Simulation summary

B<sub>2</sub>O<sub>3</sub> in R-3c, 2D sheet, number of layers: 4; rev-vdW-DF2; calculated min. direct gap: 5.180 eV
B<sub>4</sub>PN<sub>3</sub> in P-43m; MACE-MPA-0+D3(BJ) (machine-learned potential); cell volume per atom: 7.5 Å^3/atom
ZrHf<sub>3</sub>O<sub>8</sub> in P-42m, neutral point defect V<sub>O</sub> (next to 2 Hf), 24-atom supercell, referenced to the pure elements; GGA-PBE; formation energy: 6.12 eV
β-Ge3N4 in P63/m, (0001) surface, 7.8 Å film; r²SCAN; calculated energy band gap: 1.02 eV
MoPtSe<sub>3</sub>Te in P3m1, point defect As<sub>Te</sub>, substitution level 1/4; r²SCAN+rVV10 (remark: doubtful: it includes the strain energy of another functional's geometry); substitution energy: 0.41 eV
Ge<sub>3</sub>C<sub>5</sub> in P-43m; PBE0@PBE; calculated max. energy gap near E<sub>F</sub>: 2.546 eV; calculated HOMO-LUMO energy gap ΔE<sub>HL</sub>: 2.546 eV
Pt<sub>3</sub>TiSi<sub>4</sub> in Pm, point defect As<sub>Si</sub> (site 1 of 4), substitution level 1/16; r²SCAN; lattice parameter a: 5.543 Å; lattice constant b: 3.589 Å; c lattice constant: 6.206 Å; mean distance between the dopant and its 8 nearest neighbours: 2.686 Å; relative variation of the volume per atom: 0.939 %
B32 TlNa(001) slab, 17.3 Å thick film; GGA-PBE; work function φ: 2.97 eV
SnGe<sub>4</sub>SiN<sub>8</sub> in C2/m, neutral point defect Si<sub>Ge</sub> (6-fold site), 28-atom supercell, referenced to the pure elements; revPBE (remark: doubtful: it includes the strain energy of another functional's geometry); formation energy: -2.26 eV
Ga2InAlO6 in No. 8; MACE-MPA-0 (machine-learned potential); incompressibility: 141 GPa
CdPbSe<sub>2</sub> in P3m1, neutral point defect Cd<sub>Pb</sub> (site 2 of 2), 32-atom simulation cell; HSE06@PBE; calculated max. energy gap near E<sub>F</sub>: 1.407 eV; calculated HOMO-LUMO energy gap ΔE<sub>HL</sub>: 1.407 eV
Mg<sub>2</sub>Sb<sub>3</sub>(11-20) slab in P-3m1, 7.2 Å thick film; PBE+D3(BJ); electronic density of states near the Fermi level (within about 0.2 eV): 0.442 states/eV per atom
Al<sub>9</sub>Ir<sub>2</sub> in P2<sub>1</sub>/c; GGA-PBE; electronic density of states near the Fermi level (within about 0.4 eV): 0.228 states/eV per atom
NbTe4W, nanosheet; GGA-PBEsol; enthalpy of formation: -0.15 eV atom⁻¹
GaScO<sub>3</sub>(11-20) slab in R3c, 7.8 Å thick film; GGA-PBE; ionisation energy: 6.78 eV
zinc-blende CdS(110) slab in F-43m, 10.5 Å thick film; PBE+D3(BJ); EA: 4.44 eV; vs experimental value: CdS (P63mc): electron affinity 4.8 eV (single crystal, photoemission)
BaSrHfZrO6 in P2/m; HSE06@PBE; calculated energy band gap: 5.15 eV
CuPt-ordered GaAlAs2 in R3m, neutral Al-on-Ga antisite, 28-atom cell; GGA-PBEsol; average outward movement of the atoms coordinating the defect site: -0.006 Å; maximum change in position of a host atom: 0.006 Å
C(10-11) slab in R-3, 13.4 Å film with H-terminated surfaces; GGA-PBE; calculated min. direct gap: 4.699 eV; vs experimental value: bulk C (diamond, Fd-3m): smallest direct gap 7.4 eV (300 K)
Ga<sub>2</sub>BiYO<sub>6</sub> in R3, neutral point defect O<sub>i</sub>, 30-atom supercell, referenced to the pure elements; GGA-PBE; formation energy: 1.52 eV
Al<sub>2</sub>AgNi in R3m; MACE-MPA-0 (machine-learned potential); enthalpy of formation: -0.08 eV atom⁻¹
GaAlGeO5 in Pc; PBE+D3(BJ) (remark: doubtful: it includes the strain energy of another functional's geometry); enthalpy of formation: -2.16 eV atom⁻¹
Zn4Te3S in P-43m; GGA-PBEsol; maximum phonon frequency at Γ (simulation cell): 292.8 cm⁻¹; energy of mixing ΔE<sub>mix</sub> (reference states: ZnTe and ZnS, both in space group F-43m): 42.17 meV/atom
Ag<sub>4</sub>Te<sub>3</sub> in R-3m; GGA-PBEsol; lattice parameter a: 4.188 Å; c lattice constant: 32.43 Å; ρ: 8.235 g/cm3; average nearest-neighbour interatomic distance: 2.846 Å; smallest interatomic separation: 2.799 Å